According to r²SCAN, CuAl5O9 (No. 150) (remark: the magnetic order is undecided) has a maximum atomic magnetic moment μ_max of 1.03 μB, a μ_0M_s of 0.18 T and a magnetic energy difference ΔE = E_other − E_FM (lowest-energy other order) of 0.0 meV per magnetic atom.

At the r²SCAN level, TiNb3N6 (No. 11) shows a density of 6.99 g/cm^3, a decomposition energy ΔE_d (compound minus competing phases) of 71 meV atom⁻¹, a cohesive energy of 6.47 eV per atom and a density of states at the Fermi energy of 0.15 per eV per atom.

At the the study of adsorption in BEEF-vdW (on RPBE's structures) level, the (130) facet of MgIr3B4 (No. 63) shows a σ_BEEF-vdW(ΔE_ads(H)) of 0.06 eV.

At the r²SCAN+D4 level, the (0001) facet of 1T-tantalum diselenide (No. 164) shows a work function φ of 4.79 eV. In the lab, TaSe2 (P63/mmc) shows a work function of 5.5 eV (film, 4 layers, in-situ ultraviolet photoemission).

According to G0W0 with the Bethe-Salpeter equation (from r²SCAN), antifluorite lithia has a lowest direct exciton energy (G0W0+BSE) of 7.71 eV and a computed exciton binding energy included in the optical gap of 1.01 eV.

At the HSE06 level, Pb2PoO6 (No. 162) shows a computed E_g of 1.73 eV.

At the r²SCAN+rVV10 level, Sr2TaO4 (No. 139) shows a maximum atomic magnetic moment μ_max of 0.18 μB, a μ_0M_s of 0.00 T, a magnitude of the spin polarization at the Fermi level of 0.00 % and a magnetic energy difference ΔE = E_other − E_FM (lowest-energy other order) of -11 meV per magnetic atom.

According to r²SCAN, magnesium germanium phosphide (MgGeP2) (No. 122) has a density of 2.99 g/cm^3, a decomposition energy ΔE_d (compound minus competing phases) of 4 meV atom⁻¹ and a cohesive energy of 3.49 eV per atom. In the lab, MgGeP2 (sphalerite, F-43m) shows a density of 2.92 g/cm³ (298 K, X-ray).

At the r²SCAN level, Zr4Ni4Sn3Sb (No. 215) shows a G-modulus of 79 GPa and a tensile modulus of 199 GPa.

According to r²SCAN, Ca3Hf5Zr2N10 (R-3m) has a ΔH_f of -1.89 eV per atom.

According to r²SCAN, Ra2GeO4 (Pbam) has a ΔH_f of -2.60 eV per atom.

At the r²SCAN level, Zr16ZnAl3C13S7 (No. 156) (nonmagnetic calculation) shows a density of 5.54 g/cm^3, a cohesive energy of 6.69 eV per atom and a density of states at the Fermi energy of 0.164 per eV per atom.

At the r²SCAN+rVV10 level, Y8Bi7Te9 (No. 25) shows a net magnetization of 0.00 μ_B/atom.

At the r²SCAN level, the (0001) facet of BaLaS2 (No. 166) shows a γ_surf of 0.88 J/m2.

At the r²SCAN level, the (10-1) facet of Li4Sc3Zr7Ir8Cu3Sn6Sb4 (No. 3) shows a γ_surf of 1.56 J/m2.

According to r²SCAN, YBe2 (No. 191) has a density of 3.51 g/cm^3, a decomposition energy ΔE_d (compound minus competing phases) of 184 meV atom⁻¹, a cohesive energy of 3.86 eV per atom and a density of states at the Fermi energy of 0.81 per eV per atom.

At the r²SCAN level, La2Ir (No. 136) shows an average volume per atom of 33.8 A^3/atom.

According to r²SCAN+U, Ni2ThO4 (No. 129) has a net magnetization of 0.00 μ_B/atom.

At the r²SCAN level, YCo (No. 194) shows a density of 5.36 g/cm^3, a decomposition energy ΔE_d (compound minus competing phases) of -19 meV atom⁻¹, a cohesive energy of 4.54 eV per atom and a density of states at the Fermi energy of 0.54 per eV per atom.

At the r²SCAN+rVV10 level, hcp Au (P63/mmc) shows a G-modulus of 27 GPa and a tensile modulus of 78 GPa. As measured, Au (fcc, Fm-3m) has a shear modulus of 27 GPa and a Young's modulus of 79 GPa (293 K, annealed).

At the LDA level, MgRhCd (No. 63) shows a density of 8.39 g/cm^3 and a density of states at the Fermi energy of 0.29 per eV per atom.

According to HSE06, Si6C6H7 (No. 9) has a computed smallest direct band-gap energy E_g,dir of 3.71 eV.

At the r²SCAN+rVV10 level, KTbCl4 (No. 125) shows an average volume per atom of 25.6 A^3/atom.

According to r²SCAN, Ti24N31 (C2/m) has a Wulff shape flatness of 1.07, a fractional area of the dominant set of symmetry-equivalent faces on the Wulff polyhedron of 26 % and a ΔE_f (5 nm particle) of -1.523 eV per atom.